First-principles data

| Crystal | Space group | System | experiment | Functional | Remark | Result |
|---|---|---|---|---|---|---|
| tetragonal Bi2O2Se | I4/mmm | +0.75% uniaxial strain along [001] | - | PBE | - | lowest optical phonon at the zone centre (negative if imaginary) 21.84 cm⁻¹ |
| monoclinic HfPtTe4 | P2/m | at 2 GPa | - | optB88-vdW | - | theoretical band gap 0.0 eV |
| monoclinic Li4NbCu3O8 | C2/m | - | - | HSEsol | - | largest spin moment on one atom 0.991 μB |
| NbSe2 | - | isolated sheet, -1.5% biaxial strain in its plane | - | PBE | without LO-TO splitting | highest zone-center phonon frequency 295 cm-1 |
| orthorhombic TaSbO5 | Cmcm | - | - | PBEsol | without LO-TO splitting | highest zone-center phonon frequency 966 cm-1 |
| cubic ordered Ba0.5Sr0.5HfO3 | Fm-3m | - | - | PBEsol | - | formation energy -3.5 eV/atom |
| monoclinic H2CdSnO4 | Pm | - | - | PBEsol | - | mean electron effective mass 0.24 m_e |
| cubic CdSe | F-43m | +1.5% biaxial strain in the (111) plane | unstrained CdSe (zincblende, F-43m): a = 6.04 Å, density 5.74 g/cm³ (300 K) | PBEsol | - | lattice constant a 6.124 Å; density 5.537 g/cm³; mean distance to the nearest neighbour 2.643 Å; shortest distance from Cd to its first shell of neighbours 2.643 Å; longest distance from Cd to its first shell of neighbours 2.655 Å; strain normal to the (111) plane -1.346 % |
| CdZnSeTe | R3m | - | - | HSE06@PBE | - | theoretical band gap 1.4 eV |
| monoclinic RbMg4YAs4 | P2/m | - | - | PBEsol | - | mean electron effective mass 0.33 m_e |
| trigonal ordered Ga0.25Al0.75N | P3m1 | -0.8% uniaxial strain along [0001] | - | PET-MAD-S 1.6+D3(BJ) (machine-learned potential) | without LO-TO splitting | highest zone-center phonon frequency 829 cm-1 |
| trigonal ordered In0.75Ga0.25Se0.75S0.25 | P3m1 | - | - | PBE+D3(BJ) | - | volume 27 Å³/atom |
| monoclinic ordered In0.25Ga0.5Al0.25P | Pm | -1% uniaxial strain along [001] | - | HSE06@PBE | - | theoretical band gap 2.0 eV |
| trigonal Ge2Au2Te5 | P-3m1 | - | - | rev-vdW-DF2 | - | density 8.444 g/cm³; mean distance to the nearest neighbour 2.902 Å; lattice constant a 4.193 Å; lattice constant c 15.20 Å; mean distance from the Au site to its 6 nearest neighbours 2.884 Å |
| orthorhombic CoNiB | Fmmm | - | - | PBE | doubtful: it includes the strain energy of another functional's geometry | formation energy -0.3 eV/atom |
| Sr3HfTiO7 | I4mm | +2.4% uniaxial strain along [100] | - | PBEsol | - | energy relative to the unstrained cell 5.947 meV/atom; uniaxial stress, positive in tension 5.811 GPa |
| high tridymite (SiO2) | - | - | SiO2 (P42/mnm): optical gap 8.75 eV (single crystal, 290 K, optical absorption threshold) | PBE0@PBE | - | theoretical smallest direct gap 7.937 eV |
| zinc-blende Si0.5Ge0.5 | F-43m | - | - | PBE | - | volume 22 Å³/atom |
| rock-salt LaN | Fm-3m | - | formation enthalpy -72 kcal/mol, or -1.56 eV/atom (NaCl type) | PBEsol | - | formation energy -1.4 eV/atom |
| hexagonal MgIn2SiO6 | P-6m2 | - | - | PBEsol | doubtful: it includes the strain energy of another functional's geometry | formation energy -2.0 eV/atom |
| orthorhombic AgCu2Sn | Pmn21 | +1% biaxial strain in the (001) plane | - | PBEsol | - | longest distance from Cu to its first shell of neighbours 3.098 Å; strain normal to the (001) plane -0.949 % |
| tetragonal Mg4MnO5 | I4/mmm | +2% biaxial strain in the (001) plane, other dimensions held | - | PBEsol | - | net magnetic moment 0.5 μB/atom |
| cubic ZnMn | Pm-3m | - | Mn0.50Zn0.50 (alloy, β1, CsCl type, Pm-3m): ordered moment 3.4 μB (for Mn, canted, total Mn moment, neutron diffraction) | PBE | - | density of states within about 0.2 eV of the Fermi level 0.512 states/eV per atom; mean Fermi velocity 2.860 10⁵ m/s; spin polarisation near the Fermi level -28.50 %; largest spin moment on one atom 2.808 μB |
| anatase-type ZrO2 | I41/amd | -2% biaxial strain in the (110) plane | - | PBEsol | - | energy relative to the unstrained cell 6.366 meV/atom; mean in-plane stress, positive in tension -3.427 GPa |